Computed values

corundum V2O3 in R-3c, no. 167 (sheared by +4.5% between the [0001] and [1-100] axes) was studied in DFT-LDA, where its total magnetic moment per atom equals 0.42 μB/atom.
ordered Si0.5Ge0.5 in Imm2, no. 44 (biaxial ε_∥ = -1.5%, (001) plane) was studied in DFT (PBEsol), where its cell length a equals 3.858 Å, its cell length b equals 6.672 Å, its length of lattice vector c equals 6.857 Å, its ρ equals 3.791 g/cm^3, its ⟨d_NN⟩ equals 2.359 Å and its distance from silicon to the closest atom in its first coordination shell equals 2.351 Å.
Sc2Y2AlN5 in R3m, no. 160 (biaxial ε_∥ = +2.25%, (0001) plane) was studied in DFT (PBE), where its V/N equals 12.7 Å^3/atom.
TlNiHfF7 in Cmcm, no. 63 was studied in PBE+U, where its total magnetic moment per atom equals 0.20 μB/atom.
Within DFT-LDA, PtGeSb2Te5 in P3m1, no. 156 (biaxial ε_∥ = +0.75%, (0001) plane) is found to have a calculated bandgap energy of 0.00 eV.
MoSSe in P63mc (+1.6% uniaxial strain along [1-100]) was studied in PBE+D3(BJ) (remark: without LO-TO splitting), where its highest Γ-point phonon frequency equals 435 cm^-1. In experiments on MoSSe (Janus 2H-type monolayer, P3m1), the highest zone-centre phonon is 444 cm⁻¹ (monolayer, 10 K, Raman).
CuMnO2 in P-1, no. 2 (under uniaxial strain of +1.5% in the [001] direction) was studied in DFT (PBE) (remark: doubtful), where its hole effective mass (harmonic mean over directions) equals 2.472 m₀.
Within DFT (PBEsol), Mn3CuAs2 in P4mm, no. 99 (under uniaxial strain of +3.6% in the [110] direction) is found to have an average DOS within approximately ±0.2 eV of the Fermi level of 0.628 states/eV per atom, a spin polarization ratio near the Fermi energy of -52.26 %, a maximum local spin moment of 3.134 Bohr magnetons, a strain energy of 8.371 meV atom⁻¹ and an applied uniaxial stress (σ > 0 for tension) of 5.534 GPa.
alpha-PbO (biaxial ε_∥ = -1.5%, (001) plane) was studied in PET-OMat-S+D3(BJ) (machine-learned potential), where its V/N equals 19.8 Å^3/atom. When unstrained PbO (P4/nmm) is measured, the volume is 19.65 Å³/atom (30 K, diffraction).
Sr4TiV2O10 in I4/mmm, no. 139 was studied in PBE+U, where its V/N equals 12.9 Å^3/atom.
MnTe in P6_3/mmc, no. 194 was studied in SCAN (remark: not the ground state; doubtful: it relaxed to a cell whose proportions differ from the given one's by over 8%), where its average DOS within approximately ±0.2 eV of the Fermi level equals 0.247 states/eV per atom, its average v_F equals 3.757 10⁵ m/s, its spin polarization ratio near the Fermi energy equals 3.98 % and its maximum local spin moment equals 4.448 Bohr magnetons. Measurements on MnTe (NiAs type, P63/mmc) find an ordered moment of 5 μB (for Mn).
ZrSi3O8 in Pm was studied in DFT (PBEsol), where its V/N equals 14.0 Å^3/atom.
Within SevenNet-l3i5 (machine-learned potential), HgZn5Se6 in Pm (+1% biaxial strain in the (001) plane) is found to have a strain energy of 1.480 meV atom⁻¹ and a ⟨σ_∥⟩ (tension positive) of 0.941 GPa.
ordered Ga0.75In0.25N in P3m1, no. 156 was studied in DFT (PBEsol) (remark: without LO-TO splitting), where its highest Γ-point phonon frequency equals 705 cm^-1.
Within DFT (PBEsol), Cd5SSe4 in R3m (+1% biaxial strain in the (001) plane) is found to have a calculated direct band gap of 0.507 eV.
Ba3Ti2ZrO9 in Cmmm was studied in rigid-ion Morse (force field), where its V/N equals 13.5 Å^3/atom.
Cs2O6IBr in Cm, no. 8 (biaxial ε_∥ = -2%, (001) plane) was studied in DFT (PBEsol), where its longest O–neighbour distance in the first coordination sphere equals 1.836 Å and its relative change in the (001) interplanar spacing equals 2.103 %.
CsRbHfF6 in P3m1, no. 156 was studied in HSE06@PBE, where its calculated direct band gap equals 9.628 eV.
BaFe2HfO6 in P4/mmm, no. 123 was studied in revTPSS, where its average DOS within approximately ±0.2 eV of the Fermi level equals 0.465 states/eV per atom, its spin polarization ratio near the Fermi energy equals -64.75 % and its maximum local spin moment equals 1.096 Bohr magnetons.
Within DFT (PBEsol), Zr2HfTiO8 in Immm, no. 71 is found to have a cell length a of 6.319 Å, a cell length b of 6.751 Å, a length of lattice vector c of 6.771 Å, a ρ of 6.171 g/cm^3 and a ⟨d_NN⟩ of 2.012 Å.
L10 FeNi in P4/mmm, no. 123 (biaxial ε_∥ = -2%, (001) plane) was studied in DFT (PBEsol), where its total magnetic moment per atom equals 1.53 μB/atom. Experiment gives unstrained Fe0.5Ni0.5 (alloy, Fm-3m) a saturation moment per atom of 1.65 μB (magnetisation).
Within r2SCAN+rVV10, SnS in P63mc (on the lattice of PbS) (remark: without LO-TO splitting) is found to have a highest Γ-point phonon frequency of 247 cm^-1.
Within DFT (PBE), Cr2Br5 in C2/c, no. 15 (remark: doubtful: the gap is so narrow that the bands may be inverted) is found to have a hole effective mass (harmonic mean over directions) of 1.579 m₀.
Within DFT-LDA, K3As in Fm-3m, no. 225 (biaxial ε_∥ = -1%, (110) plane) is found to have a strain energy of 0.903 meV atom⁻¹ and a ⟨σ_∥⟩ (tension positive) of -0.493 GPa.
FeSb2S4 in Pnma, no. 62 (external pressure of 9 GPa) was studied in r2SCAN meta-GGA (remark: doubtful), where its V/N equals 17.8 Å^3/atom. In the lab, FeSb2S4 (Pnma) at ambient pressure shows a volume of 21.65 Å³/atom (diffraction).
Within rSCAN, ordered Hf0.5Ti0.5O2 in Cm, no. 8 is found to have a calculated bandgap energy of 3.47 eV. When Hf0.5Ti0.5O2 (orthorhombic, Pbcn) is measured, the optical gap is 3.42 eV (nanostructure, nanocrystalline sputtered film, allowed indirect transition, optical transmission).
Within DFT (PBE), BaCaSn2O6 in P4/mmm, no. 123 is found to have a V/N of 14.1 Å^3/atom.
PbHfN2 in P4/nmm, no. 129 (using the PbTiN2 cell parameters) was studied in vdW-DF, where its hole effective mass (harmonic mean over directions) equals 0.253 m₀.
Within DFT (PBE), HfZr2GeS8 in Pmm2, no. 25 is found to have a ρ of 3.590 g/cm^3, a ⟨d_NN⟩ of 2.458 Å, a cell length a of 3.608 Å, a cell length b of 4.998 Å, a length of lattice vector c of 17.70 Å and a ⟨d⟩ from the S site to its 2 NNs of 2.489 Å.
HfZr3Nb2N6 in P3m1, no. 156 was studied in r2SCAN+SOC (remark: doubtful: it includes the strain energy of another functional's geometry), where its formation energy equals -1.65 eV/atom.
Within MACE-MPA-0 (machine-learned potential), ZrNb2N3 in I4/mmm, no. 139 is found to have a V/N of 11.5 Å^3/atom.
YScO3 in I4/mcm, no. 140 was studied in r2SCAN meta-GGA, where its ρ equals 4.869 g/cm^3, its ⟨d_NN⟩ equals 2.104 Å, its cell length a equals 5.591 Å, its length of lattice vector c equals 7.937 Å and its shortest distance between scandium and a neighbouring atom equals 1.984 Å. Experimentally, YScO3 (perovskite, Pnma) has a density of 4.931 g/cm³ (from unit-cell volume).